Computed values

cubic TiO<sub>2</sub> in Fm-3m by HSEsol → theoretical E<sub>g</sub> (direct) 3.220 eV [experiment: TiO2 (anatase, I41/amd): smallest direct gap 3.5 eV]
BiInSe3, sheet by DFT (r2SCAN) → theoretical E<sub>g</sub> (direct) 0.887 eV
α-V<sub>2</sub>O<sub>5</sub> in Pmmn, (100) biaxial strain, ε<sub>∥</sub> = +3%, ε<sub>⊥</sub> = 0 by DFT (r2SCAN) → theoretical E<sub>g</sub> (direct) 2.423 eV [experiment: unstrained V2O5 (Pmmn): smallest direct gap 2.3 eV (powder, diffuse reflectance)]
indium gallium selenide InGaSe<sub>2</sub>, two-dimensional crystal by DFT-LDA → theoretical E<sub>g</sub> (direct) 1.678 eV
tetragonal bismuth aluminum oxide BiAlO<sub>3</sub> in I4/mcm by SCAN → theoretical E<sub>g</sub> (direct) 2.009 eV
RuGa3 in P42/mnm by HSE06@PBE → theoretical E<sub>g</sub> (direct) 1.248 eV
α-MoO<sub>3</sub> in Pnma, +2% axial strain along [100] at fixed cross-section by HSE06@PBE → theoretical E<sub>g</sub> (direct) 4.250 eV [experiment: MoO3 (orthorhombic alpha-MoO3, Pnma): smallest direct gap 3.2 eV (nanostructure, diffuse reflectance spectroscopy)]
trigonal CdZnSSe in P3m1, biaxially strained by -1% in the (0001) plane by rSCAN → theoretical E<sub>g</sub> (direct) 1.540 eV [experiment: Cd0.5Zn0.5S0.5Se0.5 (wurtzite, P63mc): band gap 2.45 eV (film, 300 K, optical transmission)]
trigonal sodium lithium antimonide Na<sub>3</sub>Li<sub>3</sub>Sb<sub>2</sub> in P3m1 by GLLB-SC → theoretical E<sub>g</sub> (direct) 2.271 eV
tetragonal Sr<sub>2</sub>H<sub>2</sub>ClBr in P4mm, at 16 gigapascals by HSE06@PBE → theoretical E<sub>g</sub> (direct) 3.943 eV
berthierite (FeSb<sub>2</sub>S<sub>4</sub>), biaxially strained by -1.2% in the (001) plane by DFT (PBEsol) (remark: doubtful: the gap is so narrow that the bands may be crossed or inverted) → theoretical E<sub>g</sub> (direct) 0.434 eV
monoclinic SiO<sub>2</sub> in Cc, -3.6% axial strain along [010] at fixed cross-section by DFT-LDA → theoretical E<sub>g</sub> (direct) 5.620 eV [experiment: unstrained SiO2 (P42/mnm): optical gap 8.75 eV (single crystal, 290 K, optical absorption threshold)]
orthorhombic tungsten molybdenum oxide W<sub>2</sub>MoO<sub>9</sub> in Cmmm, biaxially strained by +1.6% in the (001) plane by PW91 (remark: doubtful: the gap is so narrow that the bands may be crossed or inverted) → theoretical E<sub>g</sub> (direct) 0.794 eV
rhombohedral lead cadmium sulfide PbCdS<sub>2</sub> in R-3m by r²SCAN0 → theoretical E<sub>g</sub> (direct) 2.582 eV
trigonal indium gallium phosphide In<sub>2</sub>GaP<sub>3</sub> in P3m1 by GW (G₀W₀@PBE) → theoretical E<sub>g</sub> (direct) 1.158 eV
SnGe3Se4 in Pm, -0.75% biaxial strain in the (001) plane by HSE06@PBE → theoretical E<sub>g</sub> (direct) 1.178 eV